Simulation summary

compound  space group  case  theory  result  experiment
LuCu5S4  C2/m, no. 12  no spin  PBE  E_f -0.6 eV/atom  -
U3IrSb4  I-42d, no. 122  -  PBE  largest atom-resolved magnetic moment 1.98 Bohr magnetons; volume magnetization μ0M 0.30 T; magnitude of the spin polarisation P at the Fermi energy 82 %; energy change from FM to the most stable non-FM ordering 14 meV per magnetic atom  -
Y2Cr4Al3C3  C2/m, no. 12  -  r²SCAN  mean atomic volume 14 Å³ per atom  -
YBS3  Pna21, no. 33  -  r²SCAN  E_f -1.4 eV/atom  -
CrMoO4  Pc, no. 7  -  r²SCAN+U  mean atomic volume 11 Å³ per atom  -
CdAsP  P4322, no. 95  -  r²SCAN+rVV10  calculated electronic band gap 0.8 eV  -
NbMnBe  Pnma, no. 62  -  r²SCAN  largest atom-resolved magnetic moment 2.96 Bohr magnetons; volume magnetization μ0M 0.00 T; magnitude of the spin polarisation P at the Fermi energy 0.0 %; energy change from FM to the most stable non-FM ordering -153 meV per magnetic atom  -
Hf3Ni3Sb4  I-43d, no. 220  -  r²SCAN  density ρ 10.76 g/cm^3; ΔE vs. competing phases 47 meV atom⁻¹; E_coh per atom 4.93 eV/atom  -
PdAu  I41/amd, no. 141  -  r²SCAN  E_f -0.1 eV/atom  -
dichromium pentoxide  P1, no. 1  -  r²SCAN+U  total magnetic moment per atom 0.0 Bohr magnetons per atom  -
CaGa2Ge2  I4/mmm, no. 139  -  r²SCAN  total magnetic moment per atom 0.0 Bohr magnetons per atom  -
V7Pd  Im-3m, no. 229  -  PBE  mean atomic volume 14 Å³ per atom  -
OsInGa2  Pmn21, no. 31  -  r²SCAN with spin-orbit coupling  r²SCAN spin-splitting energy ΔE at the VBM 126 meV; αR (VBM, r2SCAN) 0.99 eV Å; conduction-band-edge spin splitting calculated with r²SCAN 5 meV; r2SCAN Rashba coefficient αR at the CBM 0.22 eV Å; r²SCAN single-axis weight of the spin polarisation at the bottom of the conduction band 100 %  -
Fe2VF6  C2/m, no. 12  -  r²SCAN+U  mean atomic volume 12 Å³ per atom  -
tungsten tetrachloride  P-1, no. 2  -  r²SCAN+U+rVV10  calculated direct band gap 1.33 eV  -
NpRh2Sn  Fm-3m, no. 225  compare: elements  PBEsol  V0 (PBEsol) 17.96 Å³ per atom; PBEsol formation enthalpy ΔHf at 0 K -0.261 eV/atom; maximum atomic moment m_max at the PBEsol level 2.97 Bohr magnetons  -
Zr2CoGe2  C2/m, no. 12  -  r²SCAN  magnitude of the spin polarisation P at the Fermi energy 0.0 %  -
V3Co3Ni2Pt4  I-4m2, no. 119  -  r²SCAN  E_f -0.3 eV/atom  -
Os4Be2Si3  Cmmm, no. 65  -  LDA  mean atomic volume 12 Å³ per atom  -
LaCuAs2  P4/nmm  -  r²SCAN  mean atomic volume 21 Å³ per atom  -
Sr2MnCuP2F  Pmmn, no. 59  -  r²SCAN  largest atom-resolved magnetic moment 3.74 Bohr magnetons; volume magnetization μ0M 0.00 T; magnitude of the spin polarisation P at the Fermi energy 0.0 %; energy change from FM to the most stable non-FM ordering -398 meV per magnetic atom  -
nitrogen dioxide  P21/m, no. 11  -  r²SCAN+D4  mean atomic volume 13 Å³ per atom  NO2 (P21/c): volume 13.54 Å³/atom (228 K, diffraction)
TlZn2GaTe4  Ama2  -  HSE06  calculated direct band gap 2.31 eV  -
LaOs2Ge2  I4/mmm, no. 139  -  r²SCAN+rVV10  mean atomic volume 19 Å³ per atom  -